{"formula": "Pd3Ru2PtSi3", "sg": "Amm2", "case": "+2% biaxial strain in the (001) plane, other dimensions held", "xc": "DFT-LDA", "mean density of states in a window of roughly ±0.2 eV centred on EF [states/eV per atom]": 0.566}
{"formula": "MgGeO2", "sg": "P4mm", "xc": "LAK", "remark": "doubtful: it includes the strain energy of another functional's geometry", "E_form [eV atom⁻¹]": -1.83}
{"formula": "SnSi2Ge3", "sg": "P3m1", "case": "-0.5% biaxial strain in the (0001) plane", "xc": "r2SCAN+rVV10", "calculated E_gap [eV]": 0.17}
{"formula": "hexagonal YBe₂N₂Cl", "sg": "P6̄m2", "case": "under biaxial strain of +1.6% in the (0001) plane, other dimensions fixed", "xc": "DFT (PBE)", "electron band mass [m_e]": 1.11}
{"formula": "tetragonal TiRuBi₂O₆", "sg": "P4/mmm", "xc": "DFT (PBE)", "mean density of states in a window of roughly ±0.2 eV centred on EF [states/eV per atom]": 0.464, "spin polarization near EF [%]": -11.55, "largest atomic spin magnetic moment [μB]": 0.249}
{"formula": "tetragonal Ta₃SbO₁₀", "sg": "P4mm", "xc": "HSE06@PBE", "calculated E_gap [eV]": 3.25}
{"formula": "trigonal MoWS₃Se", "sg": "P3m1", "case": "-3% [0001] uniaxial strain", "xc": "PBE+D3(BJ)", "mean ε_trans [%]": 0.164}
{"formula": "cubic MnAuCs₂F₆", "sg": "Fm3̄m", "xc": "PBE+U", "E_form [eV atom⁻¹]": -2.46}
{"formula": "GeSiO4", "sg": "Cmmm", "case": "-1.2% uniaxial strain along [001]", "xc": "rigid-ion Morse (force field)", "lowest optical phonon frequency at Γ (imaginary shown as negative) [1/cm]": 220.6}
{"formula": "rock salt ScN", "sg": "Fm3̄m", "case": "in the unit cell of HfN", "xc": "DFT (PBEsol)", "mean density of states in a window of roughly ±0.2 eV centred on EF [states/eV per atom]": 0.029, "isotropic shear modulus μ (Hill approximation) [GPa]": 161.3, "E_VRH [GPa]": 382.8, "second-order elastic constant C11 [GPa]": 405.8, "second-order elastic constant C12 [GPa]": 102.7, "second-order elastic constant C44 [GPa]": 168.1}
{"formula": "trigonal NbTaC", "sg": "P3m1", "case": "ε_biax = +1.5% in the (0001) plane", "xc": "PET-MAD-S 1.6 (machine-learned potential)", "atomic volume [A^3/atom]": 14.2}
{"formula": "monoclinic Sn₃TiS₆Se₂", "sg": "Cm", "xc": "AM05", "atomic volume [A^3/atom]": 23.5}
{"formula": "monoclinic Zn₂CdMgO₄", "sg": "Pm", "xc": "HSE06@PBE", "calculated E_gap [eV]": 2.32}
{"formula": "trigonal GeSi₅C₆", "sg": "P3m1", "xc": "DFT (PBEsol)", "atomic volume [A^3/atom]": 10.7}
{"formula": "CdHg5Te6", "sg": "C2", "xc": "DFT-LDA", "atomic volume [A^3/atom]": 28.7}
{"formula": "orthorhombic PdHfSi", "sg": "Pnma", "xc": "DFT (PBEsol)", "density [g cm⁻³]": 11.01, "mean nearest-neighbour distance [Å]": 2.548, "lattice constant a [Å]": 6.523, "lattice parameter b [Å]": 3.849, "c lattice constant [Å]": 7.521, "mean Pd-site bond distance (CN = 6) [Å]": 2.603, "experimental value": "a = 6.57, b = 3.874, c = 7.565 Å (diffraction, on the paper's own axes)"}
{"formula": "orthorhombic VHfO₄", "sg": "Cmmm", "xc": "r2SCAN meta-GGA", "calculated E_gap [eV]": 0.20}
{"formula": "orthorhombic Ni₃Pd₃FeMn", "sg": "Pmmm", "case": "+1.6% [010] uniaxial strain", "xc": "r2SCAN meta-GGA", "longest Mn–neighbour distance in the first coordination sphere [Å]": 2.764, "mean ε_trans [%]": -0.555}
{"formula": "orthorhombic AsNbO₄", "sg": "Pna2₁", "case": "uniaxial ε_[001] = +2.4%, ε⊥ = 0", "xc": "HSE06@PBE", "calculated E_gap [eV]": 4.45}
{"formula": "rhombohedral Al₄P₃As", "sg": "R3m", "xc": "GFN1-xTB (tight binding)", "second-order elastic constant C44 [GPa]": 30.86, "Voigt-Reuss-Hill Poisson ratio ν_VRH": 0.281, "empirically estimated Vickers hardness [GPa]": 5.354, "vL (polycrystal) [km s⁻¹]": 6.603, "aggregate shear-wave velocity VS [km s⁻¹]": 3.646, "θD from the mean sound velocity [K]": 435.3}
{"formula": "Na2V6O13", "sg": "C2/m", "xc": "PBE+U", "magnetic moment per atom [μ_B/atom]": 0.29}
{"formula": "B2 AlRu", "sg": "Pm3̄m", "case": "ε_biax = -2.4% in the (001) plane", "xc": "MACE-MPA-0 (machine-learned potential)", "energy difference ΔE with respect to the unstrained lattice [meV per atom]": 20.14, "avg. in-plane stress (+ = tension) [GPa]": -9.898}
{"formula": "In2SbBi", "sg": "P4mm", "xc": "DFT-LDA", "E_form [eV atom⁻¹]": 0.00}
{"formula": "orthorhombic Zr₂TiLi", "sg": "Pmm2", "case": "under 6 GPa pressure", "xc": "DFT-LDA", "atomic volume [A^3/atom]": 17.8}